formula  symmetry  theory  computed band gap E$_{g}$ [eV]  measured
monoclinic As1 C3 F8 N3  C2/c, No. 15  r2SCAN+rVV10  4.92  -
cubic ZrB$_{12}$ (zirconium dodecaboride)  Fm-3m, No. 225  r2SCAN+rVV10  0.00  band gap = 0 eV (a metal, no gap)
trigonal Cu1 Te2 Y1  P3m1, No. 156  DFT-HSE06  1.13  Cu1 Te2 Y1 (low-temperature trigonal, P-3m1): band gap = 0.6 eV (ceramic)
cubic C3 In4  I-43d, No. 220  r2SCAN+rVV10  0.18  -